Compound & Symmetry & experiment & Method & Remark & Result \\
\hline
YScZn$_{2}$ & P4/mmm, #123 & - & r2SCAN & doubtful & resistivity times mean free path, ρλ (along c) 22.78 10⁻¹⁶ Ω m² \\
Zr$_{2}$Si & I4/mcm, #140 & volume = 19.29 Å³/atom (diffraction) & LDA & - & volume 18 Å³/atom \\